Computed values

According to DFT-PBEsol, Al3Pd2Gd in P6/mmm has a lattice parameter a of 5.357 Å, a lattice constant c of 4.190 Å, a density of 7.193 g cm⁻³ and a mean NN distance of 2.685 Å. As measured, Al3Pd2Gd (P6/mmm) has a = 5.392, c = 4.194 Å (diffraction).

According to DFT-r2SCAN, TaNi2ScO6 in R3 (remark: doubtful) has an electron band mass of 4.25 m₀.

According to DFT-HSE06, BiAuO2 in P63/mmc has a V/N of 18.4 Å^3/atom.

According to HSE06+D3(BJ), Pd3TaTeSe7 in Pm has a V/N of 20.3 Å^3/atom.

According to DFT-r2SCAN, Pt7Cr3 in C2/m has a density of 17.08 g cm⁻³, a mean NN distance of 2.688 Å, a lattice parameter a of 14.09 Å, a cell length b of 3.918 Å, a lattice constant c of 5.479 Å and a β angle of the conventional unit cell of 102.0 degrees.

At the DFT-HSE06 level, Sc2CaO4 in Fd-3m shows a heat of formation of -3.55 eV atom⁻¹.

At the DFT-r2SCAN level, In3AuCa in I4mm shows a density of electronic states g(E) within roughly 0.2 eV on either side of the Fermi level of 0.312 states/eV per atom.

At the mBJ level, Sn4SO7 in R3 (+3% shear strain between [0001] and [1-100]) shows a computed VBM–CBM gap of 1.40 eV.

At the r²SCAN0 level, ZnCu2GeS2Se2 in Fmm2 shows a V/N of 20.1 Å^3/atom.

According to DFT-r2SCAN, NiCu2Co2 in P-1 has a density of electronic states g(E) within roughly 0.4 eV on either side of the Fermi level of 0.725 states/eV per atom, a spin polarization P close to the Fermi level of -61.57 % and a maximum site-projected spin moment of 1.997 μ_B.

At the r²SCAN+D3(BJ) level, CH4N2S in P21/c shows a V/N of 11.5 Å^3/atom. Experimentally, it has a volume of 11.88 Å³/atom (diffraction).

According to DFT-r2SCAN, Ti5Co4Nb in P4/mmm (at 9 GPa) has a lattice parameter a of 2.937 Å, a lattice constant c of 15.61 Å, a density of 7.007 g cm⁻³, a mean NN distance of 2.571 Å, a minimum first-shell distance around Nb of 2.829 Å and a maximum first-shell Nb–neighbour separation r_max of 2.937 Å.

At the HSE12s level, TiP in Fm-3m shows a density of electronic states g(E) within roughly 0.2 eV on either side of the Fermi level of 0.480 states/eV per atom and a mean magnitude of the group velocity on the Fermi surface of 7.328 10⁵ m/s.

At the DFT-r2SCAN level, AgS in C2/c shows a density of electronic states g(E) within roughly 0.4 eV on either side of the Fermi level of 0.388 states/eV per atom, a Voigt–Reuss–Hill shear modulus of 14.54 GPa, a Young's modulus (Voigt–Reuss–Hill average) of 39.73 GPa, a VRH Poisson's ratio of 0.366, a vL (polycrystal) of 3.433 km/s and a transverse sound velocity vt of the polycrystalline aggregate of 1.579 km/s.

At the optPBE-vdW level, Co3Sn2 in P4/mmm shows a V/N of 14.9 Å^3/atom.

According to DFT-PBEsol, ZnRu4Mn3 in R-3m (on the lattice of Ta3Ru4Zn) has a magnetic moment per atom of 0.99 μ_B/atom.

According to DFT-PBEsol, ZnFeMn2C in P4/mmm has an elastic modulus C33 of 401.6 GPa, an elastic modulus C44 of 79.30 GPa, a maximum site-projected spin moment of 2.236 μ_B, a VRH Poisson's ratio of 0.299, a vL (polycrystal) of 5.922 km/s and a transverse sound velocity vt of the polycrystalline aggregate of 3.173 km/s.

According to PET-OMat-S (machine-learned potential), Al3AgIrCo in I4/mmm has a V/N of 14.1 Å^3/atom.

According to PBEsol+DMFT, GaAlNi2Ca in I-4m2 has a max. long-lived d moment (PM state) of 0.043 μ_B, a largest instantaneous d-shell moment m_inst of 0.954 μ_B and a mass enhancement factor of 1.167.

According to SevenNet-0 (machine-learned potential), SnIn2Fe6Sb in P-6m2 has a lowest Γ-point phonon frequency excluding acoustic modes (imaginary reported as negative) of -30.48 cm-1.

According to r²SCAN+rVV10, MnCs2F4 in I4/mmm has a V/N of 19.2 Å^3/atom.

According to PET-OMat-S (machine-learned potential), Al2YLa in P4/mmm has a V/N of 25.4 Å^3/atom.

At the DFT-HSE06 level, In4NPBi2 in P3m1 (at 2 GPa) shows a computed VBM–CBM gap of 0.00 eV.

According to LAK, Al3Ir2RuSc3 in P-62m (on the lattice of Sc3RuIr2Ga3) (remark: doubtful) has a density of electronic states g(E) within roughly 0.2 eV on either side of the Fermi level of 0.723 states/eV per atom.

According to DFT-HSE06, BaSrTiS4 in I4mm (on the lattice of BaSrZrS4) has a computed VBM–CBM gap of 0.75 eV.

According to rSCAN, FeSi-type CrGe (-1% biaxial strain in the (001) plane) has a density of electronic states g(E) within roughly 0.2 eV on either side of the Fermi level of 0.572 states/eV per atom, a spin polarization P close to the Fermi level of -24.94 % and a maximum site-projected spin moment of 2.038 μ_B.

According to DFT-r2SCAN, NiCoGeSi in Pm (+1% biaxial strain in the (001) plane) has a maximum first-shell Si–neighbour separation r_max of 2.388 Å and an εzz (z normal to the (001) plane) of -0.910 %.

According to DFT-PBEsol, Sc3CoGaAl2SnGe in Ima2 has a heat of formation of -0.68 eV atom⁻¹.

According to DFT-r2SCAN, GaAlNSb in P2/m has a mean N-site bond distance (CN = 4) of 2.166 Å.

At the rVV10 level, C5H10N10O2 in P-1 (at 0.5 GPa) (remark: doubtful: the cell isn't fully relaxed) shows a hole effective mass mh* harmonically averaged over directions of 4.693 m₀.

At the DFT-r2SCAN level, AgLi5Se4 in C2/m shows a reflectance R at λ = 589 nm of 21.01 %, a refractive index at 589 nm of 1.385, an extinction coefficient k at 589 nm of 1.151, a refractive index at 193 nm of 2.230 and an extinction coefficient k at 193 nm of 1.091.

According to r²SCAN+D3(BJ), BaRuAs in P4/nmm has a V/N of 28.4 Å^3/atom.